Computed values

cinnabar (HgS) [P3221]; PBEsol+D3(BJ) (remark: without LO-TO splitting); highest-frequency Γ mode without LO–TO splitting: 311 cm-1 [measured: highest zone-centre phonon 342 cm⁻¹ (Raman and infrared spectroscopy)]
In3AlBi4 [P3m1]; DFT (PBEsol) (remark: without LO-TO splitting); highest-frequency Γ mode without LO–TO splitting: 264 cm-1
Ga$_2$S$_2$Se [Imm2], (100)-plane biaxial strain: +2.4%, cell clamped out of plane; PET-MAD-S 1.6 (machine-learned potential) (remark: without LO-TO splitting); highest-frequency Γ mode without LO–TO splitting: 326 cm-1
B1 potassium fluoride; DFT (PBE) (remark: without LO-TO splitting); highest-frequency Γ mode without LO–TO splitting: 167 cm-1 [measured: highest zone-centre phonon 185.8 cm⁻¹]
SnCuPF [P4/mmm]; PET-MAD-S 1.6 (machine-learned potential) (remark: without LO-TO splitting); highest-frequency Γ mode without LO–TO splitting: 398 cm-1
Fe$_2$Co$_3$Ni$_3$ [P4mm]; EAM (force field) (remark: without LO-TO splitting); highest-frequency Γ mode without LO–TO splitting: 310 cm-1
CuAu-ordered GaP$_{0.5}$As$_{0.5}$ [P$\bar{4}$m2]; DFT (PBE) (remark: without LO-TO splitting); highest-frequency Γ mode without LO–TO splitting: 331 cm-1
Cs$_2$Pt$_3$S$_2$Se$_2$ [Fmm2], -1.5% uniaxial strain parallel to [100]; SevenNet-l3i5 (machine-learned potential) (remark: without LO-TO splitting); highest-frequency Γ mode without LO–TO splitting: 305 cm-1